| Formula | Space group | Functional | Cell volume per atom [Å3/atom] | experiment |
|---|---|---|---|---|
| Y4CON2 | R-3m | DFT (r2SCAN) | 15 | - |
| Sb6Te13 | P-3m1, #164 | rev-vdW-DF2 | 33 | - |
| Al3Hf2Ir | Ama2, #40 | DFT (r2SCAN) | 17 | - |
| CuIn2NaTe4 | I-42m, #121 | r²SCAN+rVV10 | 33 | - |
| Ge8RuY4 | P-1, #2 | DFT (r2SCAN) | 20 | - |
| HgTe6 | C2, #5 | r²SCAN+rVV10 | 33 | - |
| Mg3Si2 | R-3c, #167 | DFT (r2SCAN) | 20 | - |
| O5Rb3Re | P21, #4 | DFT (r2SCAN) | 20 | - |
| Al2PbTe4 | I422, #97 | r²SCAN+rVV10 | 32 | - |
| Cl4SSeSnZn2 | Pmm2, #25 | r²SCAN+rVV10 | 25 | - |
| As2BiIn2 | P-6m2, #187 | r²SCAN+rVV10 | 27 | - |
| GeOSr3 | Pnma, #62 | DFT (r2SCAN) | 26 | volume = 25.73 Å³/atom (diffraction) |